Computed values

triclinic C16H11IO [P1, No. 1] (external pressure of 2 GPa) was studied in rVV10, where its volume equals 9.6 Å³ per atom. Within rVV10, monoclinic PoSe2 [C2/m, No. 12] is found to have a volume of 29.8 Å³ per atom. Experiment gives Li2ZnGeS4 (Pc) a volume of 19.84 Å³/atom (296 K, diffraction). Within GGA-PBEsol, orthorhombic Li2ZnGeS4 [Ama2, No. 40] is found to have a volume of 19.5 Å³ per atom. TiMoS2Te2 [P3m1] was studied in rev-vdW-DF2, where its volume equals 22.2 Å³ per atom. cubic Sc2RuIr [Fm-3m, No. 225] was studied in r²SCAN+rVV10, where its volume equals 16.2 Å³ per atom. Within r²SCAN+D3(BJ), monoclinic Sn3ZrS4Se4 [P2/m, No. 10] is found to have a volume of 24.6 Å³ per atom. Within GGA-PBEsol, monoclinic Cu4LiAl [C2/m, No. 12] (under uniaxial strain of +1% in the [001] direction) is found to have a volume of 12.0 Å³ per atom. orthorhombic Hf3InO [Cmcm, No. 63] was studied in r²SCAN, where its volume equals 17.6 Å³ per atom.